Simulation summary

V2Se3SH2 (Pm, no. 6) by DD-RSH-CAM -> calculated band gap 1.54 eV
Ag2SiS3 (P21/c, no. 14), +3% strain applied along the [010] axis by ωB97X -> calculated band gap 7.31 eV
gamma-CsPbI3 (Pnma, no. 62), under biaxial strain of +1.5% in the (001) plane by M06-SX -> calculated band gap 3.42 eV
Ti3Sn (Pm-3m) by HSE12s -> calculated band gap 0.00 eV
ZnP2 (R3m, no. 160), under biaxial strain of -0.5% in the (11-20) plane by DFT-HSE06 -> calculated band gap 0.00 eV; vs experimental value: unstrained ZnP2 (P41212): band gap = 2.22 eV (4.2 K, indirect absorption edge)
Ta2PdSi2 (P4/mbm) by revTPSS -> calculated band gap 0.00 eV
Fe2AgS4 (Fd-3m, no. 227) by HSE12s (remark: not the ground state) -> calculated band gap 0.00 eV
TaCoNi2 (Amm2, no. 38), under biaxial strain of -1.5% in the (001) plane by DFT-PBEsol -> calculated band gap 0.00 eV
Ga8N2AsP3Sb2 (C2, no. 5) by GW (G₀W₀@HSE06) -> calculated band gap 1.77 eV
ordered Sc0.5In0.5N (P3m1, no. 156), -1.2% strain applied along the [0001] axis by DFT-HSE06 -> calculated band gap 1.79 eV
TiSeS4 (P2/m, no. 10), constrained to the ZrSeS4 lattice by HSE06+D3 -> calculated band gap 1.03 eV
Na2SiMoN4 (I-4, no. 82), biaxially strained by +4.5% in the (001) plane, cell otherwise fixed by PBEsol+DMFT -> calculated band gap 2.93 eV